Calculated properties

[optB86b-vdW] LB4 (Li2B4O7) (I4_1cd, no. 110): volume = 8.9 Å³/atom [experiment: volume 8.89 Å³/atom (diffraction)]
[HSE06] AsSeI (P2_1/c, no. 14) (remark: it relaxed far from the starting structure): calculated band gap = 2.55 eV
[r2SCAN+D4] Ca2AlNbO6 (P21/c): volume = 11.0 Å³/atom
[optB86b-vdW] Pd (Fm-3m): volume = 14.9 Å³/atom [experiment: volume 14.75 Å³/atom (diffraction)]